CeAg2Ge2 (I4/mmm): theory against experiment

Lattice constant a: calculated: DFT-PBEsol 4.239 Å | lab: 4.279 Å (1.5 K, neutron powder diffraction); 4.3 Å (diffraction)
Band gap: calculated: DFT-PBEsol 0.00 eV; DFT-r2SCAN 0.00 eV; AM05 0.00 eV; LDA (VWN) 0.00 eV | lab: 0 eV (metallic, no gap)
Volume: calculated: AM05 19.52 Å³/atom; PET-OMat-S (machine-learned potential) 20.78 Å³/atom; DFT-r2SCAN 20.5 Å³/atom; DFT-PBEsol 19.59 Å³/atom | lab: 20.30 Å³/atom (diffraction)
Net moment: calculated: LDA (VWN) 0.155 μB/atom; AM05 0.151 μB/atom; DFT-PBEsol 0.148 μB/atom; DFT-r2SCAN 0.186 μB/atom | lab: 0.32 μB (saturation moment per atom, in a saturating field, along a, 2 K, SQUID magnetisation at 70 kOe along [100])
Lattice constant c: calculated: DFT-PBEsol 10.9 Å | lab: 10.98 Å (diffraction)